## monoclinic Al$_{6}$Se$_{7}$ [P2$_{1}$/m], using the In$_{6}$Se$_{7}$ cell parameters
DFT-LDA results
calculated smallest direct gap: 0.469 eV

## trigonal Sn$_{2}$S$_{3}$Se [P3m1], +1% isotropic strain within the (0001) plane
GW (G₀W₀@LDA) results
calculated smallest direct gap: 1.388 eV

## Ga$_{2}$TeSe, nanosheet, under an in-plane biaxial strain of +1%
GGA-PBEsol results
calculated smallest direct gap: 1.228 eV

## monoclinic Cd$_{2}$ZnS$_{3}$ [C2], -1% isotropic strain within the (001) plane
GGA-PBEsol results
calculated smallest direct gap: 1.244 eV

## orthorhombic BaSrZr$_{2}$O$_{6}$ [Pmm2]
r2SCAN meta-GGA results
calculated smallest direct gap: 4.106 eV

## antifluorite sodium selenide [Fm$\bar{3}$m], +1% isotropic strain within the (110) plane
GLLB-SC results
calculated smallest direct gap: 4.747 eV

## CdF2, sheet
HSE06 hybrid DFT results
calculated smallest direct gap: 5.905 eV

## monoclinic ZrPdS$_{4}$ [P2/m]
revTPSS results
remark: doubtful: the gap is so narrow that the bands may be crossed or inverted
calculated smallest direct gap: 0.527 eV

## monoclinic WSSe [Cm], +1.6% equibiaxial strain in (100), other strain components zero
DFT-LDA results
calculated smallest direct gap: 1.232 eV
experimental value: WSSe (alloy, P63/mmc): optical gap = 1.77 eV (1 layer, micro-photoluminescence peak)

## monoclinic Pb$_{3}$ZrSn$_{2}$O$_{9}$ [Cm]
GGA-PBE results
calculated smallest direct gap: 3.042 eV

## cubic PbZr$_{3}$O$_{4}$H$_{6}$ [Fm$\bar{3}$m], external pressure of 12 GPa
GGA-PBE results
calculated smallest direct gap: 1.657 eV

## cubic NaAgO [F$\bar{4}$3m]
HSE06 hybrid DFT results
calculated smallest direct gap: 0.183 eV

## rhombohedral cesium germanium trichloride [R3m], using the CsGeBr$_{3}$ cell parameters
GW (G₀W₀@PBE) results
calculated smallest direct gap: 3.800 eV

## Sr2HfSnO6 [I4/m]
DFT-LDA results
calculated smallest direct gap: 4.440 eV

## GeSiO4 [P21/c], +1.5% uniaxial strain along [001]
HSE06@PBE results
calculated smallest direct gap: 5.027 eV

## Hf$_{4}$ZrSe$_{10}$, nanosheet
GGA-PBEsol results
calculated smallest direct gap: 0.407 eV